First-principles data

- thallium cadmium chloride (Pnma): r2SCAN volume 26.7 Å³ per atom [lab value: volume 26.44 Å³/atom (diffraction)]
- K2Rb5Te3 (I4/mmm): r2SCAN+rVV10 net magnetic moment 0.00 μB per atom
- Ti3La2O9 (Cmmm): r2SCAN volume 12.5 Å³ per atom
- VMg3O4 (P2/c): r2SCAN largest atomic moment 2.14 μB, magnetisation 0.00 T, lead of parallel spins over the best other order -190 meV per magnetic atom
- Na5AuSb2 (R-3m): the learned potential PET-MAD height above the crystal of the lowest other structure found, as a learned potential alone relaxes both 0.0 meV per atom
- Fe4Li5Na3O12 (C2): r2SCAN+U density 3.85 g/cm³, energy above competing phases 4 meV/atom
- spinel CdY2Se4: r2SCAN net magnetic moment 0.00 μB per atom
- VSnF6 (R-3): r2SCAN+U density 3.91 g/cm³, energy above competing phases 142 meV/atom
- Sn2SeCl2 (P-3m1): r2SCAN+rVV10 net magnetic moment 0.00 μB per atom
- CoV (Pm-3m): r2SCAN density 7.57 g/cm³, energy above competing phases -48 meV/atom, cohesive energy 4.85 eV/atom, states at Fermi level 0.42 per eV per atom
- TiCuTlTe3 (P2_1/m): r2SCAN+rVV10 density 7.16 g/cm³, energy above competing phases -12 meV/atom, cohesive energy 3.70 eV/atom
- Cu3S8 (R-3): r2SCAN+rVV10 density 3.96 g/cm³, energy above competing phases 80 meV/atom, cohesive energy 3.46 eV/atom, states at Fermi level 0.66 per eV per atom
- Mn2CuLi3Te4 (P-42m): r2SCAN net magnetic moment 0.00 μB per atom
- Ti2EuSrO6 (Cmmm): r2SCAN+U, with Eu²⁺ and U = 5 eV position of the lowest empty 4f level by r2SCAN+U 12.5 eV, position of the highest filled 4f level by r2SCAN+U 1.7 eV
- Mn2NaF5 (P-42m): r2SCAN largest atomic moment 4.16 μB, magnetisation 0.00 T, lead of parallel spins over the best other order -40 meV per magnetic atom
- SnPd2U2 (P4/mbm): r2SCAN bulk modulus 96 GPa